DFT results

Compound  Space group  Case  Functional  Remark  Result  expt.
AlN  P42/mnm  -  DFT-LDA  -  computed direct gap Eg,dir 4.002 eV  AlN (F-43m): smallest direct gap = 5.93 eV (film, spectroscopic ellipsometry)
In2GaAlAs3P  Cm  -1% biaxial strain in the (001) plane  rev-vdW-DF2  -  computed direct gap Eg,dir 0.389 eV  -
Ca3Lu2Rh6Y  Cmmm  -  PET-OMat-S (machine-learned potential)  -  softest optical mode frequency at q = 0 (negative if unstable) 71.53 cm^-1  -
FePt5  Cmmm  -  HSE  without LO-TO splitting  maximum zone-center phonon frequency (no LO-TO splitting) 205 cm^-1  -
As2O8PtSr  C2/m  -  DFT-LDA  doubtful  harmonic average of the effective mass of holes over crystal directions 2.551 m₀  -
AsCdInTe  R3m  -  GGA-PBEsol  -  bulk modulus 47 GPa  -
Cu2FeNi  P4mm  -  r²SCAN  -  magnetization M 0.87 Bohr magnetons per atom  -
B4P3Sb  P3m1  -  DFT-LDA  -  softest optical mode frequency at q = 0 (negative if unstable) 109.4 cm^-1  -
Ag2GeS3TeZn  Cm  -  GGA-PBEsol  -  E_form -0.29 eV/atom  -
Au2AgAl  P4/mmm  -  PET-MAD-S 1.6 (machine-learned potential)  -  second-order elastic constant C44 43.09 GPa; polycrystalline Poisson's ratio ν (Hill average) 0.398  -
Si6Ti2W  C222  -  PET-OMAD-S (machine-learned potential)  -  shear modulus (VRH average) 117.0 GPa; Young's modulus E in the Hill approximation 282.8 GPa; polycrystalline Poisson's ratio ν (Hill average) 0.209; longitudinal sound speed in the polycrystalline material 7.224 km s⁻¹; vt (polycrystal) 4.381 km s⁻¹; Debye temperature from elastic constants 604.3 K  -
ordered In0.8Ga0.2As0.2Sb0.8  Imm2  under an applied pressure of 1.5 GPa  optB88-vdW  -  computed bandgap 0.00 eV  -
ordered In0.5Sc0.5BN2  I-42m  -  GGA-PBEsol  -  electron effective mass m* 0.64 m₀  -
KTaSe2  P-6m2  -  GW (G₀W₀@HSE06)  -  computed bandgap 1.09 eV  -
Al2WMo  Fm-3m  -  PBEsol+DMFT  -  max. long-lived d moment (PM state) 0.364 Bohr magnetons; max. instantaneous d moment 1.837 Bohr magnetons; quasiparticle mass enhancement factor m*/mb 1.126  -
AlHO3Sr2  I4mm  (110) biaxial strain, ε = +3%  r²SCAN  -  strain energy per atom 16.16 meV/atom; mean in-plane stress σ∥ (positive = tensile) 6.194 GPa  -
B2BaSe5Sr  P1  -  r²SCAN  -  volume 30.6 Å³ per atom  -
CuLiNi4  P2/m  -  PBEsol+DMFT  -  computed bandgap 0.00 eV  -
ordered K0.75Rb0.25Br  Cmmm  -  r²SCAN  -  E_form -2.08 eV/atom  -
TaMoCo6  P4/mmm  -  GGA-PBEsol  -  ρ(300 K) 14.2 μΩ-cm  -
ordered Cd0.25Zn0.75S0.75Te0.25  P3m1  -  optB88-vdW  doubtful: the gap is so narrow that the bands may be crossed or inverted  computed bandgap 0.13 eV  -
3R-MoSe2  R3m  +1.2% biaxial strain in the (0001) plane  r2SCAN+D3(BJ)  -  strain energy per atom 3.816 meV/atom; mean in-plane stress σ∥ (positive = tensile) 2.587 GPa  -
ordered Sc0.25Ga0.25Al0.5N  Cmmm  ε_[100] = -0.75%, uniaxial  PET-OMAD-S (machine-learned potential)  without LO-TO splitting  maximum zone-center phonon frequency (no LO-TO splitting) 742 cm^-1  -
CuMo2NbRu2  P4mm  -  BEEF-vdW  -  density of states within about 0.2 eV of the Fermi energy 1.077 states/eV per atom  -
In3Ga3P4Sb2  P3m1  +4.5% shear strain between [11-20] and [1-100]  GAM  -  strain energy per atom 5.732 meV/atom; σ_shear 1.375 GPa  -
ordered W0.5Mo2.5Pt  P-4m2  -  PET-OMat-S (machine-learned potential)  -  bulk modulus 252 GPa  -
ordered Mg0.5Hg0.5S  C2/m  -  r²SCAN  doubtful  harmonic average of the effective mass of holes over crystal directions 0.705 m₀  -
zinc blende BeS  -  (111) biaxial strain, ε∥ = -1.5%, ε⊥ = 0  WC  -  strain energy per atom 5.706 meV/atom; mean in-plane stress σ∥ (positive = tensile) -3.990 GPa  -
Ca4O5Pb  I4/m  -  TM  -  computed direct gap Eg,dir 2.571 eV  -
Ge2Mg3PtSi3  P-62m  -  GGA-PBEsol  without LO-TO splitting  maximum zone-center phonon frequency (no LO-TO splitting) 324 cm^-1  -
TiNbMoZn  P4mm  -3% uniaxial strain along [001]  N12  -  density of states within about 0.2 eV of the Fermi energy 0.811 states/eV per atom; mean Fermi speed 2.925 10⁵ m/s; strain energy per atom 7.603 meV/atom; uniaxial stress σ (positive in tension) -4.924 GPa  -
AlO2SY  P4mm  -  GGA-PBEsol  -  second-order elastic constant C33 176.6 GPa; second-order elastic constant C44 47.89 GPa; polycrystalline Poisson's ratio ν (Hill average) 0.268; longitudinal sound speed in the polycrystalline material 7.222 km s⁻¹; vt (polycrystal) 4.064 km s⁻¹; Debye temperature from elastic constants 553.4 K  -